DFT results

Crystal  Symmetry  Method  Cell volume per atom [Å³ per atom]  measured
Cs$_{3}$SrSn$_{2}$Br$_{9}$  P$\bar{3}$m1  r²SCAN+rVV10  39.8  -
PbCrSbO$_{6}$  P$\bar{3}$1c  r²SCAN+U  11.8  -
Mg2MnNbO6  P1  r²SCAN+U  10.6  -
RbCu$_{3}$S$_{2}$  C2/m  r²SCAN  18.6  -
TaCrRh$_{6}$  P4/mmm  r²SCAN  14.0  -
PuFeH$_{4}$  Cmcm  r²SCAN  8.9  -
BaSr$_{2}$Mg$_{2}$  Cmcm  r²SCAN  42.9  -
Sr$_{8}$La$_{3}$Ru$_{3}$O$_{21}$  P1  r²SCAN  14.9  -
Sr$_{3}$O$_{2}$(PO$_{4}$)  Cmc2$_{1}$  r²SCAN  16.1  -
La$_{14}$Ru$_{3}$Pt$_{6}$  P3m1  r²SCAN  28.7  -
PbGa$_{4}$S$_{7}$  Pc  r²SCAN  23.5  -
Rb$_{2}$Mg$_{5}$Tl$_{3}$  I4/mmm  r²SCAN  30.9  -
Nb$_{3}$B$_{2}$S  P6$_{3}$/mmc  r²SCAN  13.5  -
TaCoRuPt  Pmmm  r²SCAN  14.2  -
YbZn$_{3}$O$_{4}$  Cmmm  r²SCAN  11.0  -
InAm$_{2}$NbO$_{7}$  Imma  r²SCAN  13.5  -
La$_{4}$AuIn$_{3}$  P4/mmm  r²SCAN  29.9  -
Ti2PdAl  Cmmm  r²SCAN  15.8  -
CdZn$_{3}$Al$_{8}$S$_{16}$  R3m  r²SCAN  18.3  -
Cr5SnSe8  Cm  r²SCAN  22.0  -
C$_{3}$H$_{7}$N$_{3}$O$_{5}$  C2/c  r²SCAN+rVV10  8.4  volume = 8.88 Å³/atom (100 K, diffraction)
Ni$_{2}$Rh$_{9}$Cu  P4/mmm  r²SCAN  13.2  -
Ba$_{2}$MgGa  Cmcm  r²SCAN  35.2  -
Mn$_{4}$O$_{7}$F  P2$_{1}$  r²SCAN+U  9.6  -
C$_{9}$H$_{4}$FeN$_{2}$O$_{4}$  P2$_{1}$/c  r²SCAN+rVV10  9.7  -
RbMgMnBr$_{5}$  C2/c  r²SCAN+U+rVV10  31.6  -
Ca$_{3}$Ag$_{4}$Zn$_{4}$  C2/m  r²SCAN  21.6  -
TaPtCuZn  F-43m  r²SCAN  14.7  -
ScZnSi  P6$_{3}$/mmc  r²SCAN  16.5  -
Li$_{2}$SrNpCl$_{8}$  P2/m  r²SCAN+U  27.3  -
ScZrCoNi  F$\bar{4}$3m  r²SCAN  16.1  -
Fe$_{4}$Ti$_{2}$O$_{9}$  Cc  r²SCAN+U  10.4  -